Q: What does DFT (PBEsol) give for Eu1 Si1 Zn1 (space group Immm) (-0.8% (100) biaxial strain)?
A: The unit cell dimension a is 4.195 Å, the length of lattice vector b is 7.228 Å, the unit-cell edge length c is 8.037 Å, the ρ is 6.689 g/cc, the average nearest-neighbor distance ⟨dNN⟩ is 2.634 Å and the minimum distance from Eu to its nearest neighbors is 3.124 Å.

Q: What does DFT (r2SCAN) give for Ge1 Ni2 (space group P6₃/mmc) (under 15 GPa)?
A: The unit cell dimension a is 3.905 Å, the unit-cell edge length c is 4.900 Å, the ρ is 9.751 g/cc, the average nearest-neighbor distance ⟨dNN⟩ is 2.320 Å, the minimum distance from Ni to its nearest neighbors is 2.255 Å and the largest Ni–ligand distance in the first coordination shell is 2.566 Å.
In the lab, Ge1 Ni2 (NiAs type, P63/mmc) at ambient pressure shows a = 3.96 Å.

Q: What does DFT-LDA give for Cr5 Te8 (space group C2/m) (+2% (001) biaxial strain)?
A: The unit cell dimension a is 11.43 Å, the length of lattice vector b is 7.873 Å, the unit-cell edge length c is 8.682 Å, the ρ is 7.173 g/cc, the average nearest-neighbor distance ⟨dNN⟩ is 2.642 Å and the minimum distance from Cr to its nearest neighbors is 2.628 Å.

Task: estimate the DFT (PBE) result for Al1 O8 V1 Zn4 (space group P2/m).
Answer: unit cell dimension a 5.244 Å, length of lattice vector b 2.981 Å, unit-cell edge length c 9.427 Å, ρ 5.281 g/cc, average nearest-neighbor distance ⟨dNN⟩ 1.905 Å and interaxial angle β in the conventional cell 94.21 degrees

Q: What does rVV10 give for Bi1 Ge1 Sb3 Te7 (space group P3m1)?
A: The unit cell dimension a is 4.397 Å, the unit-cell edge length c is 24.02 Å, the ρ is 6.356 g/cc and the average nearest-neighbor distance ⟨dNN⟩ is 3.084 Å.

Q: What does DFT (PBE) give for Li1 Nb1 O2 (space group P6₃/mmc) (-0.5% (0001) biaxial strain)?
A: The unit cell dimension a is 2.905 Å, the unit-cell edge length c is 10.54 Å, the ρ is 5.687 g/cc, the average nearest-neighbor distance ⟨dNN⟩ is 2.128 Å, the minimum distance from O to its nearest neighbors is 2.123 Å and the largest O–ligand distance in the first coordination shell is 2.142 Å.
As measured, unstrained Li1 Nb1 O2 (P63/mmc) has a = 2.921, c = 10.459 Å (diffraction).

Task: estimate the DFT (PBEsol) result for Ge2 N2 O1 (space group Cc).
Answer: unit cell dimension a 9.888 Å, length of lattice vector b 5.433 Å, unit-cell edge length c 5.935 Å, ρ 4.670 g/cc, average nearest-neighbor distance ⟨dNN⟩ 1.814 Å and interaxial angle β in the conventional cell 122.4 degrees

Task: estimate the PBE+U result for F6 Li1 Mg1 Mn1 (space group C2/c).
Answer: unit cell dimension a 5.166 Å, length of lattice vector b 8.543 Å, unit-cell edge length c 9.030 Å and interaxial angle β in the conventional cell 91.40 degrees

Q: What does DFT (PBE) give for cubic perovskite KNiF₃?
A: The unit cell dimension a is 4.056 Å, the ρ is 3.853 g/cc and the average nearest-neighbor distance ⟨dNN⟩ is 2.196 Å.
In experiments on it, a = 4.01 Å and the density is 3.978 g/cm³ (perovskite, 298 K, X-ray density, X-ray powder diffraction).

Task: estimate the DFT (PBEsol) result for MoSi2C3 (space group P63mc).
Answer: unit cell dimension a 3.088 Å, unit-cell edge length c 16.13 Å, ρ 4.691 g/cc and average nearest-neighbor distance ⟨dNN⟩ 1.906 Å

Q: What does DFT (PBEsol) give for ordered In₀.₅Sc₀.₂₅Al₀.₂₅N (space group R3m)?
A: The unit cell dimension a is 3.163 Å, the unit-cell edge length c is 30.93 Å, the ρ is 6.648 g/cc, the average nearest-neighbor distance ⟨dNN⟩ is 2.210 Å, the minimum distance from Al to its nearest neighbors is 2.125 Å and the largest Al–ligand distance in the first coordination shell is 2.146 Å.

Q: What does DFT (PBEsol) give for ordered PbSe₀.₇₅Te₀.₂₅ (space group C2/m)?
A: The unit cell dimension a is 14.52 Å, the length of lattice vector b is 4.376 Å, the unit-cell edge length c is 7.570 Å, the ρ is 8.368 g/cc, the average nearest-neighbor distance ⟨dNN⟩ is 3.075 Å and the interaxial angle β in the conventional cell is 99.95 degrees.

Task: estimate the DFT (PBE) result for Al1 Cu1 Te2 (space group I-42d).
Answer: unit cell dimension a 6.100 Å, unit-cell edge length c 12.11 Å, ρ 5.097 g/cc and average nearest-neighbor distance ⟨dNN⟩ 2.622 Å
When it is measured, a = 5.96 Å (chalcopyrite, 300 K) and the density is 5.5 g/cm³ (chalcopyrite).

Task: estimate the DFT (PBE) result for ordered Sc₀.₈Al₀.₂N (space group R-3m) (-3.6% (0001) biaxial strain).
Answer: unit cell dimension a 3.024 Å, unit-cell edge length c 38.80 Å, ρ 4.487 g/cc, average nearest-neighbor distance ⟨dNN⟩ 2.162 Å, minimum distance from Al to its nearest neighbors 2.084 Å and largest Al–ligand distance in the first coordination shell 2.084 Å

Task: estimate the DFT (PBE) result for Ir1 Sr2 V3 (space group P6₃/mmc).
Answer: unit cell dimension a 5.957 Å and unit-cell edge length c 9.230 Å

Q: What does PBE+D3(BJ) give for ZrMo3S8 (space group Pmm2) (-1.2% biaxial strain in the (010) plane)?
A: The unit cell dimension a is 3.189 Å, the length of lattice vector b is 12.00 Å, the unit-cell edge length c is 5.566 Å, the ρ is 4.956 g/cc, the average nearest-neighbor distance ⟨dNN⟩ is 2.416 Å and the minimum distance from Zr to its nearest neighbors is 2.483 Å.